MACE-MPA-0+D3(BJ) (machine-learned potential) predicts that Ca5As3H (No. 193) (+1% biaxial strain in the (0001) plane) has a volume of 22.6 Å³/atom.
MACE-MPA-0 (machine-learned potential) gives Ta2NbAl9 (No. 12) a volume of 15.3 Å³/atom.
PBE+D3 gives Ga2BAs3 (No. 156) a volume of 20.2 Å³/atom.
r2SCAN predicts that GaAl2P3 (P3m1) has a volume of 20.4 Å³/atom.
r2SCAN predicts that B2 TiCu has a volume of 14.4 Å³/atom. When TiCu (P4/mmm) is measured, the volume is 14.08 Å³/atom (diffraction).
PBEsol predicts that Bi2AuCuS4 (No. 6) has a volume of 22.3 Å³/atom.
LDA predicts that GdFeO3-type bismuth nickel oxide (+2% biaxial strain in the (001) plane) has a volume of 10.9 Å³/atom.
PBE+D3(BJ) gives HgZnS2 (No. 160) (+2% biaxial strain in the (0001) plane) a volume of 23.0 Å³/atom.
PBEsol predicts that CoNb3S6 (No. 182) (-3% biaxial strain in the (0001) plane) has a volume of 15.3 Å³/atom.
PBEsol predicts that Bi2RuFeO6 (No. 25) (remark: doubtful) has a volume of 13.0 Å³/atom.
MACE-MPA-0 (machine-learned potential) predicts that W2RuAl5 (No. 123) has a volume of 14.8 Å³/atom.
EAM (force field) gives FeCo2Ni4 (R-3m) a volume of 11.1 Å³/atom.
PBEsol gives Au3CuSn4 (No. 51) (+1% uniaxial strain along [001]) a volume of 21.6 Å³/atom.
PBEsol gives Hf3Al5 (No. 47) a volume of 17.6 Å³/atom.
LDA predicts that NbTi2Se6 (C2/m) has a volume of 20.2 Å³/atom.
SevenNet-0+D3(BJ) (machine-learned potential) gives AlNbO4 (P-4m2) a volume of 9.8 Å³/atom.